First-principles data

Calculations on tetragonal Pt2 W1 Zn1 [P4/mmm, tetragonal] with DFT-r2SCAN yield a volume of 14.8 Å³/atom.
Calculations on hexagonal Sb4 Zr5 [P6_3/mcm, hexagonal] with r2SCAN+rVV10 yield a volume of 22.0 Å³/atom.
Experiment gives Al1 O4 P1 (P3221) a volume of 12.88 Å³/atom (298 K, diffraction). Calculations on triclinic Al1 O4 P1 [P-1, triclinic] with r2SCAN+rVV10 yield a volume of 13.9 Å³/atom.
As measured, Ir1 Zr1 (Pm-3m) has a volume of 18.26 Å³/atom (diffraction). With DFT-PBE, we obtain for orthorhombic Ir1 Zr1 [Pnma, orthorhombic] a volume of 18.6 Å³/atom.
With DFT-r2SCAN, we obtain for rhombohedral Al9 Au3 Zr4 [R32, rhombohedral] a volume of 17.3 Å³/atom.
Calculations on triclinic Cl1 Re3 S4 [P-1, triclinic] with DFT-PBE yield a volume of 23.6 Å³/atom.
In the lab, K3 S4 Sb1 (Cmc21) shows a volume of 29.12 Å³/atom (diffraction). With r2SCAN+rVV10, we obtain for cubic K3 S4 Sb1 [I-43m, cubic] a volume of 28.0 Å³/atom.
In the lab, Bi2 O9 S2 (P-1) shows a volume of 13.49 Å³/atom (diffraction). With DFT-PBE, we obtain for monoclinic Bi2 O9 S2 [C2, monoclinic] a volume of 17.0 Å³/atom.
Calculations on rhombohedral Cs3 F6 La1 [R-3, rhombohedral] with DFT-r2SCAN yield a volume of 25.9 Å³/atom.
With DFT-r2SCAN, we obtain for tetragonal As2 Fe2 Mg1 [P-4m2, tetragonal] a volume of 19.9 Å³/atom.
With r2SCAN+U, we obtain for Li2NiMnO4 [P2] a volume of 8.5 Å³/atom.
Calculations on monoclinic C2 Cs2 O8 Pb2 [C2/m, monoclinic] with DFT-r2SCAN yield a volume of 19.2 Å³/atom.